{"formula": "Ga4SSe3", "sg": "P3m1", "xc": "PBEsol+D3(BJ)", "electron effective mass m* [m_0]": 0.12}
{"formula": "AlBP2", "sg": "R3m", "xc": "LDA", "cell volume per atom [Å^3/atom]": 15.5}
{"formula": "yttrium oxide (Y2O3)", "sg": "P2_1/m", "experiment": "Y2O3 (Ia-3): volume = 14.90 Å³/atom (295 K, diffraction)", "xc": "r²SCAN", "cell volume per atom [Å^3/atom]": 13.7}
{"formula": "BaO6Pb2Sr", "sg": "P4/mmm", "xc": "GGA-PBEsol", "ΔEf [eV per atom]": -1.73}
{"formula": "pyrochlore lanthanum hafnate", "sg": "Fd-3m", "experiment": "a = 10.792 Å (polycrystal, 295 K, synchrotron X-ray diffraction), density = 7.84 g/cm³ (pyrochlore)", "xc": "r²SCAN", "cell parameter a [Å]": 10.74, "ρ [g/cm^3]": 7.999, "nearest-neighbor distance averaged over all atoms [Å]": 2.149}
{"formula": "K2Mn2O6Zn", "sg": "C222_1", "xc": "PBE+U", "cell volume per atom [Å^3/atom]": 16.6}
{"formula": "Al4SSe2Te", "sg": "P3m1", "case": "in the Ga4TeSe2S lattice", "xc": "PET-MAD-S 1.6+D3(BJ) (machine-learned potential)", "remark": "without LO-TO splitting", "ω_max(Γ) [cm⁻¹]": 457}
{"formula": "magnesium metagermanate (MgGeO3)", "sg": "R-3", "case": "in the MgSiO3 lattice", "experiment": "unstrained MgGeO3 (Pbca): optical gap = 5.68 eV (polycrystal, 295 K, diffuse reflectance)", "xc": "HSE03", "theoretical direct gap Eg,dir [eV]": 7.125}